First-principles data

Rb2NbSeBr3Cl2 (space group Fmm2) | HSE06 | calculated energy gap: 2.26 eV
AlCuSe₂ (space group P4₂/m, No. 84) | DD-r2SCANH | calculated energy gap: 4.23 eV; vs experiment: AlCuSe2 (I-42d): band gap 2.65 eV
InTlCl₃ (space group R3, No. 146) | GW (G₀W₀@r2SCAN) | calculated energy gap: 3.61 eV
Al2NP (space group Pmn21) | evGW0@r2SCAN | calculated energy gap: 1.57 eV
Ga₂ZnSiAs₄ (space group I-42m, No. 121), (100) biaxial strain, ε = +2% | HSE06 | calculated energy gap: 1.34 eV
CuTe₂S (space group Cm, No. 8) | rVV10 | calculated energy gap: 0.00 eV
Mo₃WTe₈ (space group Imm2, No. 44) | rVV10 | calculated energy gap: 0.71 eV
PtTe₂ (space group Pnnm, No. 58) | optB88-vdW | calculated energy gap: 0.00 eV; vs experiment: PtTe2 (1T monolayer, P-3m1): band gap 0.51 eV (monolayer, film, scanning tunneling spectroscopy)
GaIn₂P₃ (space group I-4m2, No. 119) | r2SCANh | calculated energy gap: 1.73 eV
PtTe (space group R-3m, No. 166), uniaxially strained by +2.4% along [1-100], zero transverse strain | LDA (VWN) | calculated energy gap: 0.00 eV; vs experiment: unstrained PtTe (R-3m): band gap 0 eV (a metal, no gap)
Mg2Sc2Cu (space group I4/mmm), -1.5% uniaxial strain along [100] | HSE03 | calculated energy gap: 0.00 eV
YZnIn2 (space group P4/mmm) | TPSS | calculated energy gap: 0.00 eV
In₂NaI₃ (space group Immm, No. 71), -4.5% biaxial (010) strain at constant perpendicular cell length | mBJ | calculated energy gap: 1.79 eV
Mg₃NSb (space group Pm-3m, No. 221), under an applied pressure of 2 GPa | r2SCAN | calculated energy gap: 1.25 eV; vs experiment: Mg3NSb (Pm-3m): smallest direct gap 1.3 eV (film, 295 K, optical absorption onset)
W₂GaCuO₈ (space group C2/c, No. 15) | HSE06 | calculated energy gap: 2.12 eV
Ir₂SmGe₂ (space group I4/mmm, No. 139) | HSE06 | calculated energy gap: 0.00 eV
Zn₃HfIn₂ (space group P4/mmm, No. 123) | HSE06 | calculated energy gap: 0.00 eV
InSbO₄ (space group Cmcm, No. 63), keeping the InAsO₄ lattice | HSE06 (remark: doubtful: two programs disagree under PBEsol) | calculated energy gap: 2.73 eV
GaCu₂Mn (space group Fm-3m, No. 225) | HSE06 | calculated energy gap: 0.00 eV
AgNiIr₁₀ (space group I4/mmm, No. 139) | HSEsol | calculated energy gap: 0.00 eV
cubic BAs (space group F-43m, No. 216), +3% [001] uniaxial strain | M11-L | calculated energy gap: 1.40 eV; vs experiment: unstrained BAs (F-43m): band gap 1.8 eV (approximate value)
SnMgCuAgTe₄ (space group I-4, No. 82), uniaxially strained by +2% along [001], zero transverse strain | evGW0@r2SCAN | calculated energy gap: 0.58 eV
ZnMg₃Se₃Te (space group Cm, No. 8) | HSE06 | calculated energy gap: 2.47 eV
Zn₂Nb (space group I4/mmm, No. 139) | HSE03 | calculated energy gap: 0.00 eV
MgZn2F6 (space group P-31m), at 16 GPa | DD-RSH-CAM | calculated energy gap: 12.16 eV
Al₂VHf (space group P4/mmm, No. 123) | r2SCAN+SOC | calculated energy gap: 0.00 eV
B₄P₂AsSb (space group Amm2, No. 38), under an applied pressure of 2.5 GPa | GFN1-xTB (tight binding) | calculated energy gap: 1.07 eV
MgHgTe2 (space group Pmn21) | r2SCAN+SOC | calculated energy gap: 0.80 eV
chalcopyrite CdSnAs2 (space group I-42d), -1% biaxial strain in the (100) plane | HISS | calculated energy gap: 0.66 eV; vs experiment: unstrained CdSnAs2 (chalcopyrite, I-42d): band gap 0.26 eV
AlLi₂F₅ (space group P4/mmm, No. 123) | HSE06 | calculated energy gap: 8.14 eV
IrScMgGe (space group F-43m, No. 216) | PBEsol | calculated energy gap: 0.43 eV
SnSi₃ (space group P-4m2, No. 115), under an applied pressure of 0.5 GPa | HSE06 | calculated energy gap: 0.75 eV